MgZr2Al intermetallic [P4/mmm] by BEEF-vdW -> volume 21.0 Å³/atom
Mg2ScZn [F-43m] by MS2 -> volume 19.5 Å³/atom
scandium indium telluride (ScInTe2) [Cm] by DFT-r2SCAN -> volume 31.1 Å³/atom
Ta2NbPt intermetallic [P4/mmm] by vdW-DF-cx -> volume 16.9 Å³/atom
barium hafnium antimonide (BaHfSb2) [R-3m] by DFT (LDA) -> volume 30.0 Å³/atom
lanthanum gadolinium aluminum telluride (LaGd2Al3Te6) [P1] by DFT-r2SCAN -> volume 28.1 Å³/atom
Al2B5N6P [R3m] by DFT-r2SCAN -> volume 8.0 Å³/atom
MgPb3Se2Te2 [R3m] by DFT-r2SCAN -> volume 29.9 Å³/atom
TiAu4 intermetallic [I4/m], +0.8% biaxial strain in the (110) plane by PET-OMAD-S (machine-learned potential) -> volume 16.6 Å³/atom
Cu4ZnAl intermetallic [C2/m], +1.5% biaxial strain in the (100) plane by DFT-HSE06 -> volume 12.9 Å³/atom
hafnium indium nitride (Hf2In2N) [R-3m], at 12 GPa by PET-OMAD-S (machine-learned potential) -> volume 16.7 Å³/atom
Nb2Pd [I4/mcm] by optPBE-vdW -> volume 17.7 Å³/atom
potassium cadmium zirconium oxide (K2CdZrO4) [I-4] by DFT (LDA) -> volume 17.5 Å³/atom
strontium nickel antimonide (SrNi2Sb2) [P-3m1] by DFT-HSE06 -> volume 23.3 Å³/atom
MgZrRu4 [F-43m], +1% biaxial strain in the (001) plane by r2SCAN+D3(BJ)-ATM -> volume 16.0 Å³/atom
strontium lead oxide (SrPb3O4) [I4mm] by r2SCAN+rVV10 -> volume 19.2 Å³/atom
GeSbS3 [R-3] by SevenNet-l3i5+D3(BJ) (machine-learned potential) -> volume 22.8 Å³/atom
ZnSrOTe [P63mc], -1.5% biaxial strain in the (10-10) plane by DFT-PBEsol -> volume 22.4 Å³/atom
AlAg intermetallic [Pmmn] by DFT-HSE06 -> volume 16.7 Å³/atom; vs experiment: AlAg (R-3m): volume 17.18 Å³/atom (diffraction)
Ba6Te2S3Se [C2] by DFT (LDA) -> volume 34.7 Å³/atom
mercury phosphide (HgP2) [P63/mmc], at 4 GPa by rVV10 -> volume 21.0 Å³/atom
zinc-blende copper(I) bromide, at 1 GPa by DFT-r2SCAN -> volume 22.2 Å³/atom; vs experiment: CuBr (F-43m) at ambient pressure: volume 23.09 Å³/atom (diffraction)
MnCo5Ni2 intermetallic [I4/mmm] by MACE-MPA-0 (machine-learned potential) -> volume 11.1 Å³/atom
SiSn [R-3m], -0.5% uniaxial strain along [0001] by DFT-r2SCAN -> volume 27.0 Å³/atom
Na4K4SOSe2 [I4mm] by DFT-r2SCAN -> volume 25.5 Å³/atom
titanium ruthenium phosphide (TiRu6P4) [P-6m2] by DFT-r2SCAN -> volume 13.4 Å³/atom
Li2BaSrSb2 [P-3m1] by AM05 -> volume 29.1 Å³/atom
yttrium scandium indium nitride (YScIn2N4) [P4/mmm], +2.4% biaxial strain in the (001) plane by DFT-PBEsol -> volume 13.1 Å³/atom
IrCdRbBr5Cl [P1] by MACE-MPA-0+D3(BJ) (machine-learned potential) -> volume 33.4 Å³/atom
barium copper oxide (BaCu2O2) [I41/amd], at 9 GPa by TM -> volume 14.6 Å³/atom; vs experiment: BaCu2O2 (I41/amd) at ambient pressure: volume 16.48 Å³/atom (diffraction)
Cd5S3Te2 [C2] by PET-OMAD-S (machine-learned potential) -> volume 28.1 Å³/atom
rubidium potassium gold phosphide (RbKAuP) [P21/m] by MS2 -> volume 29.3 Å³/atom